Computed values

AuCuSn8 (C222) was studied in MACE-MPA-0 (machine-learned potential), where its cell volume per atom equals 25.4 Å3/atom.
Ruddlesden–Popper Ba3O7Zr2 was studied in GGA-PBEsol, where its E_form equals -3.27 eV/atom.
Within rigid-ion Morse (force field), MgO2Zn (No. 156) (+2% equibiaxial strain in (0001)) is found to have a cell volume per atom of 11.9 Å3/atom.
In experiments on unstrained HfN (Fm-3m), the band gap is 0 eV (a metal, no gap). rock-salt hafnium nitride (+1.5% equibiaxial strain in (001)) was studied in r²SCAN, where its theoretical band gap Eg equals 0.00 eV.
Within GGA-PBE, Co4GeSi3 (No. 146) (applied [11-20]–[0001] shear of +3.38%) is found to have an average nearest-neighbour interatomic distance of 2.323 Å, a shortest Co nearest-neighbour distance of 2.306 Å and a distance from Co to its farthest first-shell neighbor of 2.845 Å.
GePdSi2Ti2 (No. 99) (at p = 4 GPa) was studied in GGA-PBEsol, where its cell volume per atom equals 14.5 Å3/atom.
Within GGA-PBEsol, a sheet of S2Se2TaW is found to have an average nearest-neighbour interatomic distance of 2.463 Å, a height difference Δz between the highest and lowest atoms of 3.358 Å, a lattice parameter along the a axis of 3.291 Å, a b of 5.705 Å and an average nearest-neighbor distance at the 6-coordinate Ta site of 2.521 Å.
Within PET-OMAD-S (machine-learned potential), Mg2CdWTe6 (I4/m) (remark: without LO-TO splitting) is found to have a highest optical phonon frequency at Γ of 185 cm-1.
Al2BiLaO6 (No. 155) was studied in r²SCAN, where its lattice parameter along the a axis equals 5.366 Å, its unit-cell edge length c equals 13.04 Å, its ρ equals 7.626 g/cm^3, its average nearest-neighbour interatomic distance equals 2.012 Å, its shortest Bi nearest-neighbour distance equals 2.405 Å and its distance from Bi to its farthest first-shell neighbor equals 2.405 Å.
Experiment gives Zr (Im-3m) a volume of 23.72 Å³/atom (diffraction). fcc zirconium was studied in r²SCAN, where its cell volume per atom equals 23.3 Å3/atom.
Within SevenNet-0 (machine-learned potential), C2Cr2TiV (No. 99) is found to have a cell volume per atom of 10.6 Å3/atom.
Within GW (G0W0 from PBE), rock-salt lithium hydride (+2% equibiaxial strain in (001)) is found to have a theoretical band gap Eg of 4.62 eV.
sinoite (disilicon dinitride oxide) (uniaxial [100] strain of +2%, laterally clamped) was studied in LDA (remark: without LO-TO splitting), where its highest optical phonon frequency at Γ equals 1046 cm-1.
Within r²SCAN, CsCl-type RuTi is found to have a density of states within about 0.2 eV of the Fermi energy of 0.238 states/eV per atom and an avg. Fermi velocity vF of 6.663 10⁵ m/s.
cubic perovskite lead metastannate was studied in GGA-PBE (remark: doubtful), where its harmonic average of the effective mass of holes over crystal directions equals 1.493 m0.
Within GGA-PBEsol, Zn3HgSTe3 (P3m1) is found to have a ρ of 6.176 g/cm^3, an average nearest-neighbour interatomic distance of 2.546 Å, a lattice parameter along the a axis of 4.240 Å, a unit-cell edge length c of 14.02 Å and a Zn-site bond distance averaged over the first neighbor shell of 2.550 Å.
Experimentally, CsH (Fm-3m) has a volume of 32.40 Å³/atom (diffraction). CsH (Pm-3m) was studied in GGA-PBE, where its cell volume per atom equals 28.2 Å3/atom.
In the lab, unstrained TiSi (Pnma) shows a band gap of 0 eV (metallic, no gap). TiSi (Cmmm) (+2% uniaxial strain along [100], other dimensions held) was studied in GGA-PBEsol, where its theoretical band gap Eg equals 0.00 eV.
Within GGA-PBE, AlBiGaO6Sc (No. 146) (remark: without LO-TO splitting) is found to have a highest optical phonon frequency at Γ of 659 cm-1.
Within GGA-PBE, AgI (F-43m) (+3% biaxial strain in the (001) plane) is found to have a lowest zone-center optical phonon frequency (negative if imaginary) of 81.56 cm-1.
Within PET-OMAD-S (machine-learned potential), 4H-silicon carbide (+0.8% equibiaxial strain in (11-20)) is found to have an E(ε) − E(0) of 2.134 meV atom⁻¹ and a direction-averaged in-plane stress σip (positive for tension) of 4.087 GPa.
WCr3O12 (Pm) (+3.6% biaxial strain in the (001) plane) was studied in rev-vdW-DF2, where its cell volume per atom equals 12.3 Å3/atom.
Within HSE06, GeLaO7SiY (No. 1) (+2.4% equibiaxial strain in (010)) is found to have a theoretical band gap Eg of 6.08 eV.
Within GGA-PBEsol, Ge2Ni7PtSi6 (No. 6) is found to have a lattice parameter along the a axis of 5.224 Å, a b of 3.384 Å, a unit-cell edge length c of 11.36 Å, a ρ of 7.604 g/cm^3, an average nearest-neighbour interatomic distance of 2.297 Å and a cell angle beta (conventional cell) of 90.16 deg.
Within GGA-PBE, Nb3O8W (No. 10) (at p = 5 GPa) is found to have a density of states within about 0.4 eV of the Fermi energy of 0.441 states/eV per atom.
CrIr2O6 (No. 136) was studied in PBE+U, where its theoretical k-mesh bandgap (can be wider than the actual bandgap, values under 0.1 eV given as 0) equals 0.00 eV.
Al5AsP4 (No. 82) (-2% equibiaxial strain in (001)) was studied in GGA-PBEsol, where its lowest zone-center optical phonon frequency (negative if imaginary) equals 132.8 cm-1, its ε∞ (isotropic average) equals 8.561 and its polarization-averaged long-wavelength refractive index equals 2.926.
Al2Ga2P3As (Pm) (-0.8% uniaxial strain along [100]) was studied in GGA-PBEsol, where its electron effective mass equals 0.30 m0.
Experiment gives unstrained TiS3 (P21/m) a volume of 18.12 Å³/atom (293 K, diffraction). Within PET-MAD-S 1.6+D3(BJ) (machine-learned potential), titanium trisulfide (No. 11) (+0.75% equibiaxial strain in (001)) is found to have a cell volume per atom of 18.6 Å3/atom.
FGe2PZr2 (No. 99) was studied in GGA-PBE, where its cell volume per atom equals 17.2 Å3/atom.
In experiments on unstrained RuAl (Pm-3m), the volume is 13.39 Å³/atom (diffraction). Within GGA-PBE, B2 ruthenium aluminide (-4.5% uniaxial deformation along [001]) is found to have a cell volume per atom of 13.3 Å3/atom.
Within LDA, As2Ga3P (No. 119) (in the Al3PAs2 lattice) is found to have a harmonic average of the effective mass of holes over crystal directions of 0.109 m0.